{"formula": "monoclinic LiAsSe₂ (110) surface", "sg": "C2/m", "case": "slab thickness = 16.2 Å", "measured": "bulk LiAsSe2 (Cc): band gap 1.06 eV (powder)", "xc": "HSE06@PBE", "remark": "doubtful: the cells may differ in a second way, such as a distortion that only some of them made, so their differences needn't come from the stated change", "calculated smallest direct gap [eV]": 0.711}
{"formula": "sillimanite (Al₂SiO₅)", "sg": "Pnma", "case": "neutral interstitial helium atom, 32-atom host supercell", "xc": "r2SCAN", "largest shift of a host atom [Å]": 0.200}